Calculated properties

* monoclinic LaNaNbO$_{6}$Sc in C2/m, +1% uniaxial strain along [100]: r2SCAN theoretical minimum direct energy gap 3.592 eV
* c-O$_{2}$Zr, at 16 GPa: HSE06 theoretical minimum direct energy gap 5.751 eV [expt.: O2Zr (monoclinic, P21/c) at ambient pressure: smallest direct gap = 5.3 eV (electron energy loss spectroscopy)]
* tetragonal Ba$_{2}$O$_{6}$TiZr in P4/mmm, at 16 GPa: HSE06 theoretical minimum direct energy gap 3.987 eV
* MgZn5O6 in P31m, -1% biaxial strain in the (10-10) plane: PBE0@PBE theoretical minimum direct energy gap 3.622 eV
* orthorhombic HfO$_{8}$TiZr$_{2}$ in Pmm2, at 10 GPa: GLLB-SC theoretical minimum direct energy gap 5.034 eV
* 27R-CSi in R3m, -0.75% uniaxial strain along [1-100]: PBE theoretical minimum direct energy gap 3.165 eV [expt.: unstrained CSi (cubic, F-43m): smallest direct gap = 6.0 eV (300 K)]
* tetragonal KLaO$_{6}$Sn$_{2}$ in P4/mmm: PBE0@PBE theoretical minimum direct energy gap 4.406 eV
* hexagonal diamond Si in P6$_{3}$/mmc: GFN1-xTB (tight binding) theoretical minimum direct energy gap 0.865 eV [expt.: Si (Fd-3m): smallest direct gap = 3.5 eV (approximate value)]
* Mg6SeTe5 in P3m1: PBE theoretical minimum direct energy gap 2.009 eV
* orthorhombic GeO$_{4}$Ti in Pmmm, +2% uniaxial strain along [100]: GW (G0W0 from PBE) theoretical minimum direct energy gap 2.654 eV
* ilmenite NaSbO3 in R-3, +0.5% biaxial strain in the (0001) plane: r2SCAN theoretical minimum direct energy gap 3.649 eV [expt.: unstrained NaSbO3 (ilmenite, R-3): band gap = 3.6 eV]
* alpha-quartz GeO2 in P3221: PBEsol theoretical minimum direct energy gap 3.420 eV [expt.: band gap = 6.6 eV (hexagonal, quartz type)]
* monoclinic GeO$_{4}$Sn in P2/c: B3LYP theoretical minimum direct energy gap 3.821 eV
* monoclinic Pb$_{8}$Se$_{7}$Te in C2/m: rev-vdW-DF2 theoretical minimum direct energy gap 0.306 eV
* BaCa2Bi2 in P-3m1: HSE06@PBE theoretical minimum direct energy gap 1.908 eV
* 2H-MoTe$_{2}$, +2% biaxial strain in the (0001) plane: HSE06@PBE theoretical minimum direct energy gap 1.361 eV [expt.: MoTe2 (P63/mmc): smallest direct gap = 1.06 eV (roughly, as the A exciton's energy, at an unstated temperature, by spectroscopic ellipsometry, on exfoliated multilayer flakes)]
* ilmenite-type GeMgO$_{3}$ in R$\bar{3}$: PBE0@PBE theoretical minimum direct energy gap 6.572 eV [expt.: GeMgO3 (Pbca): optical gap = 5.68 eV (polycrystal, 295 K, diffuse reflectance)]
* hexagonal AgGaO$_{2}$ in P6$_{3}$/mmc, on the lattice of ScAgO2: r2SCAN theoretical minimum direct energy gap 1.913 eV [expt.: unstrained AgGaO2 (Pna21): band gap = 2.2 eV (powder)]
* orthorhombic AuLiTe in Fddd: PBEsol+D3 theoretical minimum direct energy gap 1.595 eV
* hexagonal MoSe$_{4}$W in P$\bar{6}$m2: HSE03 theoretical minimum direct energy gap 1.652 eV [expt.: MoSe4W (alloy, P63/mmc): smallest direct gap = 1.6 eV (80 K, reflectance)]
* monoclinic Ge$_{2}$STe in Pm, +1.6% biaxial strain in the (100) plane, other dimensions held: SCAN theoretical minimum direct energy gap 0.555 eV
* WTe2, sheet: HSEsol (remark: doubtful: the step to a band edge, which was taken from another method's bands, may not hold here) theoretical minimum direct energy gap 1.740 eV
* tetragonal N$_{8}$Si$_{5}$Zr in I$\bar{4}$, -1.5% biaxial strain in the (001) plane: HSE06@PBE theoretical minimum direct energy gap 4.851 eV
* orthorhombic GeSi$_{2}$Sn in Pmm2: PBE0 (remark: doubtful: the step to a band edge, which was taken from another method's bands, may not hold here) theoretical minimum direct energy gap 1.560 eV
* monoclinic AlGaSb$_{2}$ in Cm: HSE06@PBE theoretical minimum direct energy gap 0.957 eV
* rhombohedral Al$_{4}$GaN$_{5}$ in R3m, +1.6% biaxial strain in the (0001) plane: r2SCAN theoretical minimum direct energy gap 3.620 eV
* LiAgCl2 in P3m1: WC+SOC theoretical minimum direct energy gap 2.180 eV
* CaGa2P2 in P63/mmc, +2.4% biaxial strain in the (0001) plane: r²SCAN+D4 theoretical minimum direct energy gap 0.604 eV
* rhombohedral BaO$_{2}$Sr in R$\bar{3}$m, +2.25% shear strain between [0001] and [11-20]: PBEsol theoretical minimum direct energy gap 2.429 eV
* trigonal Al$_{5}$InN$_{6}$ in P3m1: PBEsol theoretical minimum direct energy gap 1.433 eV
* cubic CsPbF3 in Pm-3m: PBEsol theoretical minimum direct energy gap 2.742 eV
* trigonal C$_{5}$Si$_{4}$Ti in P3m1: PBE theoretical minimum direct energy gap 1.567 eV